Benchmark for C9H8BrN3O (P-1)

Volume
- expt.: 10.91 Å³/atom (150 K, diffraction)
- calculated, r2SCAN+rVV10: 10.31 Å³/atom